MoLa2N2O2 in P-6m2, #187 (P = 2.5 GPa) was studied in DFT-PBEsol (remark: doubtful), where its near-EF spin polarization equals -23.22 %. BaMg2Bi2 in P-3m1 was studied in PET-OMAD-S+D3(BJ) (machine-learned potential), where its volume equals 32 Å3/atom. Experimentally, it has a volume of 33.63 Å³/atom (diffraction). Zn3CaO4 in Amm2, #38 (ε_biax = -1% in the (010) plane) was studied in DFT-r2SCAN, where its a equals 3.348 Å, its cell length b equals 7.943 Å, its cell parameter along the c axis equals 8.174 Å, its ρ equals 4.587 g/cm^3, its mean NN distance equals 1.978 Å and its minimum first-shell coordination distance d_min of O equals 1.938 Å. Within DFT-PBE, Mn3GeC in Pm-3m, #221 is found to have a magnetic moment per atom of 0.6 μB per atom. Within DFT-PBE, Sn2CoRu in P21, #4 (ε_biax = +0.5% in the (010) plane) is found to have a volume of 17 Å3/atom. Within DFT (LDA), Ni3GeSi in Cmcm is found to have a DOS within ~0.2 eV of EF of 0.401 states/eV per atom. Within DFT-PBEsol, Si7C in P-43m, #215 is found to have a DOS within ~0.2 eV of EF of 0.065 states/eV per atom. Within DFT-PBEsol, TaMo5N6 in C2/m is found to have a volume of 10 Å3/atom. TiSiC2 in P3m1 (+1.6% biaxial strain in the (11-20) plane) was studied in MACE-MPA-0 (machine-learned potential), where its energy relative to the unstrained structure equals 4.501 meV atom⁻¹ and its mean in-plane normal stress in the tension-positive convention equals 3.977 GPa. Within DFT-PBE, MoTiSi4 in Amm2, #38 (ε_biax = +3% in the (001) plane) is found to have a longest Mo bond length in the first coordination shell of 2.865 Å and a strain along the (001) plane normal of -4.352 %. Within PBE+D3(BJ), W3MoS8 in Imm2 (-1.5% uniaxial strain along [100]) is found to have a volume of 17 Å3/atom. Within PET-MAD-S 1.6 (machine-learned potential), L12 LaPd3 in Pm-3m (-3% biaxial strain in the (001) plane) is found to have an energy relative to the unstrained structure of 19.75 meV atom⁻¹ and a mean in-plane normal stress in the tension-positive convention of -6.182 GPa. W2GeSi3 in Amm2, #38 was studied in PBE+SOC, where its DOS within ~0.2 eV of EF equals 0.111 states/eV per atom. CuCrHfSe4 in P2/m (-2% uniaxial strain along [001]) was studied in DFT-PBEsol, where its longest Cu bond length in the first coordination shell equals 2.626 Å and its mean transverse normal strain equals 0.549 %. TiSi5C6 in P3m1 was studied in PET-OMAD-S (machine-learned potential), where its formation energy from the elements equals -0.2 eV per atom. Li6SbBi in R-3m, #166 (ε_biax = +0.5% in the (0001) plane) was studied in HSE06@PBE, where its calculated energy gap equals 1.0 eV. Within DFT-PBEsol, magnesium metatitanate in R-3c, #167 is found to have an a of 5.174 Å, a cell parameter along the c axis of 13.17 Å, a ρ of 3.920 g/cm^3, a mean NN distance of 1.956 Å, a minimum first-shell coordination distance d_min of Mg of 1.980 Å and a longest Mg bond length in the first coordination shell of 1.980 Å. Measurements on MgTiO3 (geikielite, R-3) find a density of 3.976 g/cm³ (single crystal, natural mineral, may contain a little Fe, specific gravity). Within PBE0, KNbO3 in Amm2 (-2.25% biaxial strain in the (100) plane) is found to have a calculated minimum direct energy gap of 4.485 eV. zinc tin nitride in Ima2, #46 was studied in PET-OMAD-S (machine-learned potential), where its GH equals 62.42 GPa, its E_Hill equals 162.9 GPa, its maximum phonon frequency at Γ (simulation cell) equals 631.4 1/cm and its total-energy difference E − E(ordered R3m) equals -46.23 meV atom⁻¹. PtSr2SO6 in C2/m, #12 was studied in DFT-PBEsol (remark: without LO-TO splitting), where its highest-frequency Γ mode without LO–TO splitting equals 739 1/cm. Y2NiAlO6 in R-3 was studied in SevenNet-0 (machine-learned potential), where its minimum optical phonon frequency ω_min at the Γ point (imaginary modes negative) equals -76.39 1/cm. Within DFT-PBEsol, BiFeSc2O6 in R3, #146 is found to have a maximum spin magnetic moment on a single atom of 4.132 μB. wurtzite AlAs in P63mc was studied in DFT-PBEsol, where its total (electronic + ionic) dielectric constant equals 12. Experimentally, AlAs (F-43m) has a static permittivity of 10.06 (300 K). BiKTe2 in R-3m, #166 (ε_biax = +1.6% in the (0001) plane, all other strains zero) was studied in SevenNet-l3i5 (machine-learned potential), where its energy relative to the unstrained structure equals 3.400 meV atom⁻¹ and its mean in-plane normal stress in the tension-positive convention equals 0.868 GPa. Cr4GaAlC2 in P-6m2 was studied in DFT-PBEsol, where its formation energy from the elements equals -0.2 eV per atom. trinickel boride in R-3c, #167 was studied in DFT-PBE (remark: doubtful), where its DOS within ~0.2 eV of EF equals 0.458 states/eV per atom. Within DFT-PBE, B2 PtSc in Pm-3m, #221 is found to have a volume of 18 Å3/atom. As measured, PtSc (Pm-3m) has a volume of 17.45 Å³/atom (diffraction). Within HSE03, lanthanum copper oxyselenide in P4/nmm, #129 (ε_biax = +3% in the (001) plane) is found to have a calculated energy gap of 2.4 eV. Measurements on unstrained LaCuOSe (P4/nmm) find a band gap of 2.8 eV (direct). Within DFT-PBEsol, Cd5S3Se2 in R3m, #160 (ε_biax = -1% in the (0001) plane) is found to have a minimum optical phonon frequency ω_min at the Γ point (imaginary modes negative) of 24.36 1/cm. In4SeS3 in P3m1, #156 was studied in PBE+D3(BJ), where its formation energy from the elements equals -0.6 eV per atom. rutile magnesium difluoride in P42/mnm, #136 (under uniaxial strain of -1.5% in the [100] direction) was studied in HSE06@PBE, where its calculated energy gap equals 9.4 eV. In the lab, unstrained MgF2 (P42/mnm) shows an optical gap of 11.8 eV (single crystal). Fe3InO6 in R3 was studied in DFT-PBEsol (remark: doubtful: it includes the strain energy of another functional's geometry), where its formation energy from the elements equals -1.3 eV per atom.